Simulation summary

r2SCAN+rVV10 predicts that a NaCdInBi2(101) slab [P2/m, no. 10] has a surface energy of 0.4 J/m².

r²SCAN gives CoAlB [P-62m, no. 189] a density of 5.67 g/cm³, an energy above competing phases of 79 meV/atom, a cohesive energy of 5.12 eV/atom and a states at Fermi level of 0.35 per eV per atom.

r2SCAN+rVV10 predicts that Ga2GeTe4 [P1, no. 1] has a formation energy of -0.2 eV per atom.

HSE06 gives Mo(NH3)F6 [Cm, no. 8] a computed band gap of 4.6 eV.

r2SCAN+U predicts that NiPd2O3 [Pm, no. 6] has a volume of 12 Å³ per atom.

r²SCAN predicts that SrYGaTe4 [Pnma, no. 62] has a formation energy of -1.3 eV per atom.

HSE06 gives CoFeO3 [R-3, no. 148] a computed least direct gap of 3.42 eV.

r²SCAN gives LuGa3O6 [Pna21] a net magnetic moment of 0.0 μB per atom.

r²SCAN predicts that InGa3O6 [C2/c, no. 15] has a volume of 11 Å³ per atom.

r²SCAN predicts that CaNF [P-1, no. 2] has a net magnetic moment of 0.0 μB per atom.

HSE06 predicts that GaAs has a net magnetic moment of 0.0 μB per atom.

r²SCAN gives Mn2B [Cmcm, no. 63] a volume of 10 Å³ per atom. When Mn2B (I4/mcm) is measured, the volume is 9.29 Å³/atom (diffraction).

r²SCAN gives κ-Al2O3 a volume of 9 Å³ per atom. In experiments on Al2O3 (Pna21), the volume is 9.03 Å³/atom (diffraction).

r2SCAN+DMFT at 600 K with a fixed double counting, paramagnetic gives MoMn2C [Pnma, no. 62] (double counting: fixed, bands: r2scan, kelvin: 600) a paramagnet's gap by DMFT of 0.0 eV, a paramagnet's largest lasting local moment along one axis by DMFT of 0.57 μB and a largest instantaneous local moment along one axis by DMFT of 2.09 μB.

r²SCAN gives SrTaVO6 [P2_1/c, no. 14] a density of 5.52 g/cm³ and a cohesive energy of 6.55 eV/atom.

r2SCAN+rVV10 gives TiTaBi2 [C2/m] a volume of 22 Å³ per atom.

r²SCAN gives ZrCoPd2 [Pm, no. 6] (remark: the magnetic order is undecided) a net magnetic moment of 0.3 μB per atom.

r²SCAN gives Fe4NiPt2 [I4/mmm] a formation energy of -0.2 eV per atom.

r²SCAN gives Pd3Pb [Pm-3m, no. 221] a computed band gap of 0.0 eV.

r2SCAN+U gives InVO3 [C2, no. 5] a computed least direct gap of 1.31 eV.

PBEsol predicts that ZrV4As2 [P4_2/mnm, no. 136] has a net magnetic moment of 0.0 μB per atom.

r²SCAN gives MnCo8 [I4/mmm, no. 139] a formation energy of 0.0 eV per atom.

r²SCAN predicts that YCu2 [P6/mmm, no. 191] has a net magnetic moment of 0.0 μB per atom.

r²SCAN predicts that antiperovskite Mn3AgN has a formation energy of -0.3 eV per atom.